DFT results

[PBEsol] CMn3Sn (Pm-3m), ε_biax = +2% in the (001) plane, all other strains zero: net magnetic moment = 0.73 μB per atom [measured: unstrained CMn3Sn (cubic antiperovskite, Pm-3m): saturation moment per atom = 0.234 μB (powder, 5 K, SQUID magnetization)]
[PBEsol] AsFeO3 (R3m) (remark: not the ground state): net magnetic moment = 0.98 μB per atom
[vdW-DF-cx] LiVS2 (C2/m): net magnetic moment = 0.00 μB per atom
[revPBE] Mn3Ga (Pm-3n), +1% uniaxial strain along [111]: net magnetic moment = 0.65 μB per atom [measured: unstrained Mn3Ga (D022, I4/mmm): saturation moment per atom = 0.26 μB]
[r2SCAN] F7Li2MgMn (Ima2): net magnetic moment = 0.36 μB per atom
[r2SCAN] ScNi2VO6 (P21/m): net magnetic moment = 0.40 μB per atom
[HSE03] NiN6H12O4 (C2/m), +3.6% uniaxial strain along [010]: net magnetic moment = 0.09 μB per atom
[PBEsol] Co8NP (P-42m): net magnetic moment = 0.77 μB per atom
[LDA] O4TiV (I-4m2), initially of Imm2 symmetry: net magnetic moment = 0.14 μB per atom
[PBEsol] MnO6Sr2V (P4/mmm): net magnetic moment = 0.30 μB per atom
[PBEsol] C3Fe17Sc2 (R-3m), uniaxial strain ε = +1.2% along [0001]: net magnetic moment = 1.33 μB per atom
[PBEsol] Fe3Co5Pt8 (Amm2): net magnetic moment = 1.30 μB per atom